First-principles data

Sr₂PdAgIn₄ in Amm2, #38; DFT-r2SCAN; ⟨q_Bader⟩(Sr) 1.36 e; ⟨q_Bader⟩(Pd) -1.04 e; ⟨q_Bader⟩(Ag) -0.82 e; ⟨q_Bader⟩(In) -0.21 e
AuRhF6 in R-3; DFT-r2SCAN; J_s 0.22 T
Ni₂PtSb in P4/mmm, #123; DFT-r2SCAN; mean atomic volume 14.0 Å³ per atom
C8H19AlCl2N2 in P21; r2SCAN+rVV10; mean atomic volume 9.3 Å³ per atom; vs observed: volume = 9.81 Å³/atom (100 K, diffraction)
SrCu₂As₂ in I4/mmm, #139; DFT-r2SCAN; reflectance at 450 nm 41 %; reflectance at 550 nm 48 %; reflectance at 633 nm 42 %; reflectance at 650 nm 42 %
Zr₃C in Immm, #71; DFT-r2SCAN; ε_1 at 633 nm 1.7; imaginary part of the dielectric function at 633 nm 16
In7Ga4 in P-6m2; DFT-r2SCAN; shortest In–Ga distance 2.80 Å; In–In nearest-neighbor distance 3.36 Å
KPbCl₃ in Cmcm, #63; r2SCAN+rVV10; ⟨q_Bader⟩(K) 0.87 e; ⟨q_Bader⟩(Pb) 1.32 e; ⟨q_Bader⟩(Cl) -0.73 e